Computed values

PBEsol predicts that Al2Fe3Si4 in #63 has a volume of 12.2 Å³ per atom. As measured, it has a volume of 12.81 Å³/atom (293 K, diffraction).

revPBE predicts that baghdadite (ZrCa3Si2O9) has a volume of 13.8 Å³ per atom. Experimentally, ZrCa3Si2O9 (P21/c) has a volume of 13.05 Å³/atom (diffraction).

optB86b-vdW gives demicheleite-(Br) (bismuth sulfide bromide) a volume of 27.3 Å³ per atom. In the lab, it shows a volume of 26.00 Å³/atom (diffraction).

vdW-DF3-opt2 predicts that CrB-type PdZr has a volume of 18.8 Å³ per atom.

vdW-DF3-opt2 predicts that GaZr2 in #140 has a volume of 20.0 Å³ per atom. In the lab, GaZr2 (I4/mcm) shows a volume of 20.39 Å³/atom (diffraction).

revPBE predicts that orthorhombic SrPbO3 in Pnma has a volume of 15.7 Å³ per atom. Experiment gives SrPbO3 (Pnma) a volume of 14.54 Å³/atom (diffraction).

r2SCAN gives B2 AuEr a volume of 22.1 Å³ per atom. Measurements on it find a volume of 22.08 Å³/atom (diffraction).

SCAN predicts that rhombohedral LaAlO3 in R-3c has a volume of 10.9 Å³ per atom. In experiments on it, the volume is 10.85 Å³/atom (diffraction).

optB88-vdW predicts that Ag8SiS6 in Pna21 (remark: it relaxed far from the starting structure) has a volume of 20.1 Å³ per atom. Experiment gives it a volume of 19.59 Å³/atom (diffraction).

r2SCAN gives Cu4O3 in #141 a volume of 11.8 Å³ per atom. When Cu4O3 (I41/amd) is measured, the volume is 12.09 Å³/atom (diffraction).

optB86b-vdW gives jadarite LiNaHSiB3O8 a volume of 9.9 Å³ per atom. In the lab, it shows a volume of 9.90 Å³/atom (298 K, diffraction).

MACE-MPA-0 (a learned potential that was trained on PBE), at its own relaxed structure and not DFT's gives delta-niobium mononitride a volume of 11.0 Å³ per atom. When it is measured, the volume is 10.47 Å³/atom (diffraction).

B3LYP predicts that benitoite (TiBaSi3O9) has a volume of 13.7 Å³ per atom. In experiments on it, the volume is 13.31 Å³/atom (diffraction).

optB88-vdW gives chalcostibite CuSbS2 in Pnma a volume of 21.4 Å³ per atom. In the lab, it shows a volume of 20.70 Å³/atom (diffraction).

r2SCANh gives trigonal antimony triiodide a volume of 45.2 Å³ per atom. Experimentally, it has a volume of 42.20 Å³/atom (diffraction).

r2SCAN gives Mo3Zn2O8 in #186 a volume of 11.0 Å³ per atom. Experimentally, it has a volume of 11.00 Å³/atom (18 K, diffraction).

r2SCAN0 gives β-Pt3Nb a volume of 15.3 Å³ per atom. When it is measured, the volume is 15.35 Å³/atom (diffraction).

OFR2 predicts that α-As2Te3 in C2/m has a volume of 28.5 Å³ per atom. When it is measured, the volume is 28.47 Å³/atom (diffraction).

PET-OMATPES (a learned potential that was trained on r2SCAN), at its own relaxed structure and not DFT's predicts that B2 RuSc in #221 has a volume of 16.4 Å³ per atom. In the lab, it shows a volume of 16.43 Å³/atom (diffraction).

r2SCAN+D3 predicts that CsCl-type PtSc has a volume of 17.4 Å³ per atom. In the lab, PtSc (Pm-3m) shows a volume of 17.45 Å³/atom (diffraction).

revPBE+D3 predicts that IrEuGe3 in #107 has a volume of 19.1 Å³ per atom.

r2SCAN+D3 predicts that hexagonal vanadium disilicide has a volume of 12.3 Å³ per atom. When VSi2 (P6422) is measured, the volume is 12.82 Å³/atom (diffraction).

r2SCAN+D4 predicts that rhombohedral bismuth(III) selenide has a volume of 29.4 Å³ per atom. Experiment gives it a volume of 28.38 Å³/atom (diffraction).

BEEF-vdW predicts that ZrI3 (zirconium triiodide) in #59 has a volume of 44.4 Å³ per atom. When ZrI3 (P63/mcm) is measured, the volume is 37.78 Å³/atom (diffraction).